Y3Sc2Al3O12 (Ia-3d): theory against experiment

Lattice thermal conductivity at 300 K: calculated: Boltzmann equation in PET-MAD, on a structure that the potential relaxed and DFT didn't, by the Boltzmann equation in a learned potential 6.84 W/(m K); Boltzmann equation in r2SCAN 6 W/(m K); r²SCAN 6 W/(m K) | experiment: 8.5 W/(m K) (thermal conductivity, garnet, 298 K, undoped)
Lattice constant a: calculated: GGA-PBE 12.42 Å; rev-vdW-DF2 12.36 Å; r²SCAN 12.33 Å; LDA 12.17 Å; rVV10 12.45 Å; BEEF-vdW 12.46 Å; vdW-DF3-opt2 12.34 Å; GGA-PBEsol 12.29 Å; HSE 12.32 Å; vdW-DF2 12.58 Å; r2SCAN+rVV10 12.3 Å; PBE0 12.32 Å; revPBE+D3 12.34 Å; HSE06+D3 12.22 Å | experiment: 12.324 Å; 12.271 Å (garnet)
Band gap: calculated: G₀W₀@r2SCAN, plus r2SCAN's shift by spin-orbit coupling, on the r2SCAN structure 7.04 eV; DD-RSH-CAM with spin-orbit coupling, on the r2SCAN structure 7.73 eV; r2SCANh, on the r2SCAN structure 5.86 eV; LDA 4.42 eV; LAK, on the r2SCAN structure 5.11 eV; r²SCAN 4.96 eV; PBE0, on the r2SCAN structure 6.86 eV; HSE 6.11 eV; PBE0 6.89 eV; HSEsol 6.13 eV; GGA-PBE 4.35 eV; G₀W₀@r2SCAN, on the r2SCAN structure 7.04 eV; GGA-PBEsol 4.39 eV; LC-ωPBE, on the r2SCAN structure 11.74 eV | experiment: 6.0 eV (garnet, 298 K)
Volume: calculated: PBE0 11.69 Å³/atom; revPBE 12.21 Å³/atom; LDA 11.27 Å³/atom; LAK 11.97 Å³/atom; r²SCAN 11.72 Å³/atom; BLYP 12.28 Å³/atom; RPBE 12.29 Å³/atom; SCAN 11.67 Å³/atom; GGA-PBEsol 11.6 Å³/atom; optB86b-vdW 11.76 Å³/atom; r2SCAN+D4 11.64 Å³/atom; r2SCAN0 11.56 Å³/atom; GGA-PBE 11.98 Å³/atom; HSE 11.67 Å³/atom | experiment: 11.55 Å³/atom (diffraction)